Simulation summary

Crystal; Space group; Case; Functional; Remark; Result; expt.
Na2Pd3O4; Immm; -1% uniaxial strain along [001]; HSE06; -; "length of lattice vector a 3.045 Å; lattice parameter b 5.448 Å; unit cell dimension c 13.14 Å; ρ_calc 6.539 g/cm³; average nearest-neighbor distance ⟨d_NN⟩ 2.102 Å; shortest Na–neighbor distance in the first coordination shell 2.350 Å"; unstrained Na2Pd3O4 (orthorhombic, Immm): density = 6.49 g/cm³ (X-ray density, X-ray diffraction)
TaNb2HfC4; P3m1, trigonal; -; r²SCAN; -; formation energy -0.3 eV/atom; -
Na2InBiCl6; R3, rhombohedral; -; LDA; doubtful: it includes the strain energy of another functional's geometry; formation energy -1.4 eV/atom; -
SrCaMgAsBi; Cmc21, orthorhombic; -; PBEsol; doubtful: two programs disagree under PBEsol; harmonic mean of the directional hole effective masses 0.264 m_e; -
Lu3NbO7; Cmcm, orthorhombic; -; HSE06; -; bulk modulus K 156 GPa; -
Cr4Mg; I4/m, tetragonal; -; HSE06; -; calculated band-gap energy 0.0 eV; -
K2TlVSe4; I-42m; +2% uniaxial strain along [001], other dimensions held; PBEsol; without LO-TO splitting; top zone-centre optical mode 370 cm⁻¹; -
MgIn2SeS3; P1, triclinic; uniaxial [100] strain of +3.6%; WC; -; calculated band-gap energy 1.6 eV; -
K4H3F; I4/mmm, tetragonal; -; PBEsol; -; calculated direct gap E_g,dir 3.528 eV; -
strontia (SrO); P42/mnm, tetragonal; -; HSE06; -; "ρ_calc 3.814 g/cm³; average nearest-neighbor distance ⟨d_NN⟩ 2.402 Å; length of lattice vector a 6.671 Å; unit cell dimension c 4.055 Å; average nearest-neighbor distance at the 4-coordinate Sr site 2.414 Å"; SrO (cubic, Fm-3m): density = 5.1 g/cm³ (298 K)
L12 Pt3Pd; -; -; r²SCAN+SOC; doubtful; mean carrier speed at the Fermi energy 2.910 10⁵ m/s; -
TiRuWN3; P-6, hexagonal; -; PBEsol; -; "C33 855.4 GPa; C44 23.66 GPa; intraband plasma frequency ω_p (isotropic average) 3.619 eV; in-plane Drude plasma frequency 3.052 eV; c-axis Drude plasma frequency 4.544 eV; mean ρ_0 × λ over crystal directions 13.50 10⁻¹⁶ Ω m²"; -
ScPS2; Cm, monoclinic; -; PET-MAD-S 1.6 (machine-learned potential); -; "Voigt–Reuss–Hill shear modulus 13.99 GPa; Young's modulus E in the Hill approximation 35.37 GPa; isotropic Poisson ratio (VRH) 0.264; polycrystalline longitudinal elastic wave velocity v_l 4.222 km s⁻¹; shear sound speed (polycrystalline) 2.391 km s⁻¹; Debye temperature derived from elastic moduli 275.4 K"; -
AlB2PAs2; Imm2, orthorhombic; uniaxial [010] strain of +3.6%; PBEsol; -; "energy difference ΔE with respect to the unstrained lattice 12.68 meV atom⁻¹; uniaxial stress σ (positive in tension) 7.123 GPa"; -
ordered GaP0.25As0.5Sb0.25; I-4, tetragonal; uniaxial [110] strain of -3%; GFN1-xTB (tight binding); -; lowest q = 0 optical phonon frequency ν_opt (minus sign if imaginary) 52.29 cm⁻¹; -
RbBiSe2; R-3m, rhombohedral; -; WC; -; effective mass of electrons 0.17 m_e; -
Si7C; Pmm2; -1.2% uniaxial strain along [010]; r²SCAN; -; "energy difference ΔE with respect to the unstrained lattice 1.688 meV atom⁻¹; uniaxial stress σ (positive in tension) -2.622 GPa"; -
Rb2TlInBr4; P2/m, monoclinic; -; mTASK; -; effective mass of electrons 0.69 m_e; -
NaCl-type magnesium telluride; -; (001) plane strained biaxially by +1.5%; r²SCAN; -; "ρ_calc 4.703 g/cm³; average nearest-neighbor distance ⟨d_NN⟩ 2.947 Å; shortest Mg–neighbor distance in the first coordination shell 2.947 Å; distance from Mg to its farthest first-shell neighbor 3.017 Å; out-of-plane strain normal to (001) -0.856 %"; unstrained MgTe (wurtzite, P63mc): density = 3.85 g/cm³
Y2PdAg; P4/mmm; -; rev-vdW-DF2; -; lowest q = 0 optical phonon frequency ν_opt (minus sign if imaginary) 82.78 cm⁻¹; -
antiperovskite Sr3PbO; -; -; SevenNet-l3i5 (machine-learned potential); -; formation energy -1.5 eV/atom; -
ordered In0.125Ga0.875As; R3m, rhombohedral; lattice fixed to that of InGa7P8; r²SCAN; -; calculated direct gap E_g,dir 1.139 eV; -
K2HfBr6; C2/m; -; HSE06; doubtful; harmonic mean of the directional hole effective masses 1.527 m_e; -
Cs4AgI3; Cmmm, orthorhombic; at 2 gigapascals; r²SCAN; -; "length of lattice vector a 10.46 Å; lattice parameter b 14.72 Å; unit cell dimension c 5.179 Å; ρ_calc 4.249 g/cm³; average nearest-neighbor distance ⟨d_NN⟩ 3.650 Å; shortest Ag–neighbor distance in the first coordination shell 3.617 Å"; -
LaPt3Zn2; P6/mmm, hexagonal; -; PBEsol; -; "average DOS within approximately ±0.2 eV of the Fermi level 0.365 states/eV per atom; Voigt–Reuss–Hill shear modulus 78.23 GPa; Young's modulus E in the Hill approximation 201.8 GPa; C11 269.9 GPa; C12 93.19 GPa; C13 106.4 GPa"; -
Sc2Co4BCSi2; Amm2, orthorhombic; -; PBEsol; -; "average DOS within approximately ±0.4 eV of the Fermi level 0.489 states/eV per atom; Voigt–Reuss–Hill shear modulus 124.5 GPa; Young's modulus E in the Hill approximation 310.6 GPa; maximum zone-centre vibrational frequency of the computational cell 565.9 cm⁻¹; ScCo2BSi–ScCo2CSi mixing energy (I4mm endmembers as reference) -5.686 meV atom⁻¹; isotropic Poisson ratio (VRH) 0.248"; -
Sc2SiTe; R-3m, rhombohedral; -; PET-OMat-S (machine-learned potential); -; cell volume per atom 23 A^3/atom; -
Hf2Ge; I4/mcm, tetragonal; under +4.5% shear between [001] and [110]; PBEsol; -; calculated band-gap energy 0.0 eV; unstrained Hf2Ge (I4/mcm): band gap = 0 eV (metallic, no gap)
Ta3In; P4/mmm, tetragonal; under biaxial strain of +2.4% in the (100) plane, other dimensions fixed; r²SCAN; without LO-TO splitting; top zone-centre optical mode 172 cm⁻¹; -
Ni3Sn; P63/mmc; -; HSE12; -; cell volume per atom 12 A^3/atom; volume = 12.89 Å³/atom (diffraction)
LiSbSe2; R-3m; -; r²SCAN; -; cell volume per atom 23 A^3/atom; -
MgPb4Se2Te3; R3m, rhombohedral; -; PBEsol; -; harmonic mean of the directional hole effective masses 0.648 m_e; -